TiSi3C4 [P3m1] by DFT (PBEsol) -> length of lattice vector a 3.134 Å, unit-cell parameter c 10.30 Å, ρ 3.414 g/cc, mean nearest-neighbor separation 1.900 Å, shortest nearest-neighbor distance 1.863 Å
PdSe [P-3m1] by r2SCAN meta-GGA -> length of lattice vector a 3.832 Å, unit-cell parameter c 5.794 Å
ZrTiS3Se [P3m1], Cl substitutional on Se, sublattice concentration 1/4 by r2SCAN+D3(BJ) -> length of lattice vector a 3.577 Å, unit-cell parameter c 11.69 Å, average of the 3 shortest interatomic distances from the doping site 2.576 Å, relative change in volume per atom -0.313 %
GeSiO4 [C2221], Sb substituting for Si, 1 in 4 by DFT (PBEsol) -> length of lattice vector a 7.278 Å, b-axis length 6.965 Å, unit-cell parameter c 7.414 Å, average of the 4 shortest interatomic distances from the doping site 1.983 Å, relative change in volume per atom 7.285 %
Bi2Sb2Se3Te3, Cl substitutional on Te (site 2 of 3) in a sheet, sublattice concentration 1/6 by DFT (PBEsol) -> length of lattice vector a 4.206 Å, b-axis length 7.167 Å, vertical height h between the lowest and highest atoms 7.397 Å, average of the 6 shortest interatomic distances from the doping site 3.163 Å, relative change in area per atom 0.115 %
TiCoAgAl [P4mm], under -3.6% of biaxial strain in the (001) plane by DFT (PBEsol) -> length of lattice vector a 2.738 Å, unit-cell parameter c 7.330 Å
aluminium antimonide [F-43m] by DFT (PBEsol) -> length of lattice vector a 6.168 Å, ρ 4.210 g/cc, mean nearest-neighbor separation 2.671 Å, mean separation ⟨d⟩ between antimony and its 4 closest neighbors 2.671 Å [lab value: a = 6.14 Å (300 K), density = 4.26 g/cm³ (cubic, 298 K)]
GeBi2Sb2Te7 [P3m1], Cl substitutional on Te (site 2 of 7), sublattice concentration 1/21 by rev-vdW-DF2 -> length of lattice vector a 4.362 Å, unit-cell parameter c 23.54 Å, average of the 3 shortest interatomic distances from the doping site 2.994 Å, relative change in volume per atom 0.023 %
NbWS2Se2 [P-6m2], Sb substitutional on Se, sublattice concentration 1/8 by PBE+D3(BJ) -> length of lattice vector a 3.288 Å, unit-cell parameter c 12.26 Å, average of the 3 shortest interatomic distances from the doping site 2.811 Å, relative change in volume per atom -0.240 %
ZrTiS4 [Pmmn], vanadium substitutional on Ti, sublattice concentration 1/4 by DFT (PBE) -> length of lattice vector a 3.557 Å, b-axis length 4.954 Å, unit-cell parameter c 17.31 Å, average of the 6 shortest interatomic distances from the doping site 2.423 Å, relative change in volume per atom -0.349 %
CaCdAsBr [P-6m2] by DFT (PBEsol) -> length of lattice vector a 4.775 Å, unit-cell parameter c 6.046 Å, ρ 4.275 g/cc, mean nearest-neighbor separation 2.757 Å, shortest nearest-neighbor distance 2.757 Å
rhombohedral perovskite GaLaO3 by DFT (PBE) -> length of lattice vector a 5.600 Å, unit-cell parameter c 13.46 Å, ρ 6.992 g/cc, mean nearest-neighbor separation 2.087 Å, mean separation ⟨d⟩ between lanthanum and its 3 closest neighbors 2.408 Å [lab value: a = 5.543, c = 13.433 Å (diffraction); GaLaO3 (perovskite, Pnma): density = 7.208 g/cm³ (from unit-cell volume)]
Pb4SnS2Se3 [R-3m] by DFT (PBE) -> length of lattice vector a 4.312 Å, unit-cell parameter c 52.82 Å, ρ 7.314 g/cc, mean nearest-neighbor separation 3.026 Å, shortest nearest-neighbor distance 3.011 Å
KO3Cl phase II [R3m], Ba substitutional on K, sublattice concentration 1/7 by DFT (PBEsol) -> length of lattice vector a 5.726 Å, unit-cell parameter c 8.356 Å, average of the 9 shortest interatomic distances from the doping site 2.822 Å, relative change in volume per atom -2.399 %
Si3CGe2 [I-4m2] by DFT (PBEsol) -> length of lattice vector a 3.665 Å, unit-cell parameter c 15.75 Å, ρ 3.792 g/cc, mean nearest-neighbor separation 2.212 Å, shortest distance between non-H atoms 2.120 Å
GeSi2N4 [Pm], In substituting for Si (site 3 of 4), 1 in 8 by DFT (PBE) -> length of lattice vector a 7.951 Å, b-axis length 3.036 Å, unit-cell parameter c 7.975 Å, average of the 4 shortest interatomic distances from the doping site 2.041 Å, relative change in volume per atom 5.053 %